DFT results

When a chromium-for-niobium substitution (site 1 of 2) in triclinic NbS$_3$ (1 of 8 replaced) is calculated with HSEsol, the theoretical maximum gap around the Fermi energy is 1.042 eV, the theoretical energy of the lowest unoccupied state relative to the highest occupied state is 1.042 eV, the cell spin magnetic moment is 3 Bohr magnetons and the maximum spin magnetic moment on a single atom is 2.893 Bohr magnetons. As measured, undoped NbS3 (P-1) has a band gap of 1.0 eV (photoconduction edge). When a hafnium-for-titanium substitution (site 2 of 2) in Th2S3-type Ti$_2$O$_3$ (4.17% Hf-doped) is calculated with GW (G0W0 from r2SCAN) (remark: doubtful), the theoretical maximum gap around the Fermi energy is 0.732 eV and the theoretical energy of the lowest unoccupied state relative to the highest occupied state is 0.732 eV. Measurements on undoped Ti2O3 (phase not stated) find a band gap of 0.2 eV (semiconducting phase below 390 K). We ran vdW-DF on Cr substituting for Ag in AgNCO [Cmcm] (25% Cr) (remark: doubtful: the moment doesn't fit the electron count, so bands are partly filled on this k-mesh) and found that its theoretical maximum gap around the Fermi energy is 0.423 eV and its theoretical energy of the lowest unoccupied state relative to the highest occupied state is 0.000 eV. Measurements on undoped AgNCO (Cmcm) find an optical gap of 4.0 eV (optical). We ran GW (G0W0 from r2SCAN) on ordered In$_{0.5}$Ga$_{0.5}$P [P$\bar{4}$m2] and found that its theoretical maximum gap around the Fermi energy is 1.830 eV and its theoretical energy of the lowest unoccupied state relative to the highest occupied state is 1.830 eV. In the lab, In0.5Ga0.5P (phase not stated) shows a band gap of 1.83 eV (p-type).